DFT results

Task: estimate the DD-RSH-CAM result for Bi substituting for Si in chalcopyrite ZnSiP2 [I-42d] (1 in 8).
Answer: calculated maximum gap around the Fermi energy 0.615 eV and calculated energy gap between occupied and unoccupied states 0.000 eV
As measured, undoped ZnSiP2 (chalcopyrite, I-42d) has a band gap of 2.07 eV (pseudodirect).

Task: estimate the r2SCAN+rVV10+SOC result for a sheet of Hf2TiS2Se4.
Answer: calculated maximum gap around the Fermi energy 0.379 eV and calculated energy gap between occupied and unoccupied states 0.379 eV

Task: estimate the DFT-HSE06 result for a neutral Al monovacancy in Y2Sc3AlN6 [C2] (supercell size: 48 atoms) (remark: doubtful: the moment doesn't fit the electron count, so bands are partly filled on this k-mesh).
Answer: calculated maximum gap around the Fermi energy 1.135 eV, calculated energy gap between occupied and unoccupied states 0.000 eV, total magnetic moment per cell 2 Bohr magnetons and largest atomic spin magnetic moment 0.580 Bohr magnetons

Task: estimate the DFT-HSE06 result for a Mn dopant on a Ti site in n = 2 Ruddlesden–Popper Sr3Ti2O7 (1/8 substitution).
Answer: calculated maximum gap around the Fermi energy 3.013 eV, calculated energy gap between occupied and unoccupied states 3.013 eV, total magnetic moment per cell 3 Bohr magnetons and largest atomic spin magnetic moment 2.729 Bohr magnetons
Experiment gives undoped Sr3Ti2O7 (I4/mmm) a band gap of 3.14 eV (powder, UV-visible diffuse reflectance).

Q: What does vdW-DF3-opt2 give for BeCdZn2S4 [Cm]?
A: The calculated maximum gap around the Fermi energy is 1.864 eV and the calculated energy gap between occupied and unoccupied states is 1.864 eV.

Task: estimate the M06-SX result for Sc6InN7 [R-3].
Answer: calculated maximum gap around the Fermi energy 1.976 eV and calculated energy gap between occupied and unoccupied states 1.976 eV

Task: estimate the HSE06+D3(BJ) result for an As dopant on an O site (2-fold site) in CuSiO3 [Pmma] (1/24 substitution) (remark: not the ground state).
Answer: calculated maximum gap around the Fermi energy 1.785 eV, calculated energy gap between occupied and unoccupied states 1.785 eV, total magnetic moment per cell 9 Bohr magnetons and largest atomic spin magnetic moment 0.801 Bohr magnetons
In experiments on undoped CuSiO3 (dehydrated dioptase, R-3), the band gap is 3.52 eV (powder, 300 K, UV-VIS reflectance).

Q: What does r2SCAN+D3(BJ) give for ordered Mg0.375Cd0.625Se [Pm]?
A: The calculated maximum gap around the Fermi energy is 1.773 eV and the calculated energy gap between occupied and unoccupied states is 1.773 eV.

Q: What does GW (G0W0@r2SCAN) give for a Ni dopant on a Ga site (site 2 of 2) in CdGa4O7 [C2/c] (1/8 substitution)?
A: The calculated maximum gap around the Fermi energy is 3.295 eV and the calculated energy gap between occupied and unoccupied states is 3.295 eV.

Q: What does DFT-HSE06 give for Ca4PAsBr2 [P2/m]?
A: The calculated maximum gap around the Fermi energy is 2.226 eV and the calculated energy gap between occupied and unoccupied states is 2.226 eV.

Task: estimate the DFT (LDA) result for MgCdZn8Te10 [P1].
Answer: calculated maximum gap around the Fermi energy 1.020 eV and calculated energy gap between occupied and unoccupied states 1.020 eV

Q: What does DFT-r2SCAN give for a Sb dopant on a N site (site 1 of 2) in Al6N2P3As [Cm] (1/6 substitution)?
A: The calculated maximum gap around the Fermi energy is 0.696 eV and the calculated energy gap between occupied and unoccupied states is 0.696 eV.

Q: What does DD-RSH-CAM give for Sn5O6 [P21/c]?
A: The calculated maximum gap around the Fermi energy is 2.366 eV and the calculated energy gap between occupied and unoccupied states is 2.366 eV.

Task: estimate the r2SCAN+rVV10 result for a Si dopant on a Bi site in Bi2InS4Cl [C2/m] (1/6 substitution).
Answer: calculated maximum gap around the Fermi energy 1.048 eV and calculated energy gap between occupied and unoccupied states 1.048 eV

Task: estimate the GAM result for K2SrCr2O8 [R-3m].
Answer: calculated maximum gap around the Fermi energy 2.682 eV and calculated energy gap between occupied and unoccupied states 2.682 eV

Task: estimate the DD-r2SCANH result for a neutral O interstitial in Fe2ZrO5 [Cmcm] (48-atom cell).
Answer: calculated maximum gap around the Fermi energy 2.794 eV, calculated energy gap between occupied and unoccupied states 2.794 eV, total magnetic moment per cell 0.000 Bohr magnetons and largest atomic spin magnetic moment 4.091 Bohr magnetons

Task: estimate the r2SCAN+D3(BJ) result for BaTlAs [P3m1].
Answer: calculated maximum gap around the Fermi energy 1.269 eV and calculated energy gap between occupied and unoccupied states 1.269 eV

Q: What does revPBE0 give for a S dopant on an O site (site 7 of 9) in YLuO3 [Cm] (1/18 substitution)?
A: The calculated maximum gap around the Fermi energy is 5.800 eV and the calculated energy gap between occupied and unoccupied states is 5.800 eV.

Task: estimate the revPBE0 result for CsMgAgSe2 [C2/m].
Answer: calculated maximum gap around the Fermi energy 3.943 eV and calculated energy gap between occupied and unoccupied states 3.943 eV

Q: What does DFT-HSE06 give for Sb substituting for W in NiWO4 [P2/c] (25% Sb) (remark: not the ground state)?
A: The calculated maximum gap around the Fermi energy is 1.497 eV, the calculated energy gap between occupied and unoccupied states is 0.811 eV, the total magnetic moment per cell is 7 Bohr magnetons and the largest atomic spin magnetic moment is 1.725 Bohr magnetons.
As measured, undoped NiWO4 (monoclinic wolframite, P2/c) has a band gap of 3.0 eV (powder, 300 K, optical absorption).

Task: estimate the DD-RSH-CAM result for ordered Rb0.75K0.25H [Pm-3m].
Answer: calculated maximum gap around the Fermi energy 5.351 eV and calculated energy gap between occupied and unoccupied states 5.351 eV

Task: estimate the DFT-HSE06 result for NaNbS6 [Cc].
Answer: calculated maximum gap around the Fermi energy 2.564 eV and calculated energy gap between occupied and unoccupied states 2.564 eV

Task: estimate the DFT-PBEsol result for a Pt dopant on a Mg site (site 2 of 2) in Mg2SiO4 [P-3m1] (Pt doping level: 12.5%) (remark: doubtful).
Answer: calculated maximum gap around the Fermi energy 1.061 eV
In experiments on undoped Mg2SiO4 (forsterite, Pnma), the band gap is 8.4 eV (single crystal).

Q: What does DSH give for a W dopant on a Si site (site 1 of 5) in SiC [P3m1] (1/20 substitution) (remark: doubtful: the moment doesn't fit the electron count, so bands are partly filled on this k-mesh)?
A: The calculated maximum gap around the Fermi energy is 1.183 eV, the calculated energy gap between occupied and unoccupied states is 0.000 eV, the total magnetic moment per cell is 1 Bohr magnetons and the largest atomic spin magnetic moment is 0.838 Bohr magnetons.
Experiment gives undoped SiC (6H) a band gap of 3.02 eV (below 5 K).